compound, symmetry, theory, remark, calculated band gap [eV], experimental value
GeO2, I41/amd, HSE06, -, 4.49, "GeO2 (rutile, P42/mnm): band gap = 4.68 eV (10 K, optical absorption)"
AgTeO4, C2/c, HSE06, -, 1.74, -
BaCa4Zn, P4/mmm, r2SCAN, -, 0.00, -
Rb3Pm2ErS6, C2/m, HSE06, 4f levels left out, 3.15, -
C6H7K2NO9S, P-1, HSE06, -, 2.74, -
K2SrP4O12, I-4, HSE06, -, 7.64, -
AgTe2, Pa-3, HSE06, -, 0.00, -
SrSnIrO6, P-31c, HSE06, -, 1.86, -
RbUBr6, R-3, HSE06, -, 2.86, -
Hg2Ru2O7 pyrochlore, -, HSE06, -, 1.09, -
CdVF6, P-1, HSE06, -, 3.24, -
AgSbH2F8, P-1, HSE06, -, 4.49, -
Li2CoCr2O6, C2/m, HSE06, -, 0.00, -
C4H13NO6P2Zn, P-1, HSE06, -, 6.91, -
Rb4Ce3PaS8, R-3m, HSE06, -, 0.00, -
V2O2F3, Cc, HSE06, -, 2.11, -